| formula | space group | experimental value | theory | average volume per atom [Å^3/atom] |
|---|---|---|---|---|
| Mg$_2$MoO$_4$Cl$_2$ | Amm2, orthorhombic | - | GGA-PBE | 32 |
| LiNiCuGa | F-43m | - | r2SCAN meta-GGA | 12 |
| LiAlSi | F-43m | volume 17.38 Å³/atom (diffraction) | r2SCAN meta-GGA | 17 |
| CrVTe$_4$ | P2/m, monoclinic | - | r2SCAN meta-GGA | 26 |
| Ag2F9 | P321 | - | GGA-PBE | 16 |
| In$_3$BrCl$_2$ | Cmcm, orthorhombic | - | r²SCAN+rVV10 | 29 |
| antiperovskite La$_3$SnN | - | - | GGA-PBE | 27 |
| VMn$_4$CoGa$_2$ | R3m, rhombohedral | - | r2SCAN meta-GGA | 13 |
| CaZn$_2$As$_2$ | P$\bar{3}$m1, trigonal | volume 21.03 Å³/atom (diffraction) | r²SCAN+rVV10 | 21 |
| IrC$_2$O$_2$Cl$_3$ | C2/m, monoclinic | - | r²SCAN+D4 | 19 |
| Li$_3$CrCl$_6$ | C2/m, monoclinic | - | r²SCAN+rVV10 | 19 |
| CsBePO$_4$ | Pnma, orthorhombic | volume 14.15 Å³/atom (diffraction) | r2SCAN meta-GGA | 14 |